First-principles data

## InGaS3(11-20) slab in No. 161, 12.7 Å film
DFT (PBEsol) results
remark: doubtful: the cells may differ in a second way, such as a distortion that only some of them made, so their differences needn't come from the stated change
electron affinity: 5.18 eV

## Ga3PAsSb(11-20) slab in No. 156, 8.1 Å film
DFT (PBEsol) results
electron affinity: 4.07 eV

## ordered Ga0.5Al0.5P(11-20) slab in No. 156, 7.8 Å film
DFT (PBE) results
electron affinity: 3.78 eV

## Al2GaP2As(010) slab in No. 44, 5.9 Å film
DFT (PBE) results
electron affinity: 4.94 eV

## tungstenite (WS2) in No. 194, two-dimensional crystal, 1 layer
DFT (PBE) results
electron affinity: 3.80 eV
measured: WS2 (R3m): electron affinity 3.62 eV (film, 1 layer, inverse photoemission with UPS)

## CaAl2Ge2(10-11) slab in No. 164, 6.5 Å film
DFT (PBE) results
electron affinity: 4.11 eV

## ferroelectric orthorhombic HfO2(100) slab, 5.2 Å film
HSE06@PBE results
electron affinity: 2.81 eV
measured: HfO2 (phase not stated): electron affinity 2.7 eV

## HfTiO4 in I41md, (110) surface, 4.7 Å film
PW91 results
electron affinity: 4.13 eV

## ScInN2 in P3m1, (11-20) surface, 5.3 Å film
B3LYP+D3(BJ)-ATM results
electron affinity: 2.96 eV

## Ga3NO3(0001) slab in No. 176, 4.7 Å film
HSE06@PBE results
electron affinity: 4.31 eV

## Ga2AlP2As(010) slab in No. 8, 7.8 Å film
DFT (PBE) results
electron affinity: 4.18 eV

## ordered Mg0.6Zn0.4O(001) slab in No. 71, 22.7 Å film
r2SCAN meta-GGA results
electron affinity: 4.09 eV

## MgF2, (100) thin film, about 9 Å thick, with H for the outermost F
DFT (PBE) results
electron affinity: 2.10 eV

## wolframite-type ZnWO4(001) slab, 7.4 Å film
DFT (PBEsol) results
electron affinity: 5.56 eV

## In2Al2PAs3(010) slab in No. 8, 6.1 Å film
HSE06@PBE results
electron affinity: 4.59 eV

## B1 LiCl(001) slab, 5.1 Å film
PBE+D3(BJ) results
electron affinity: 0.65 eV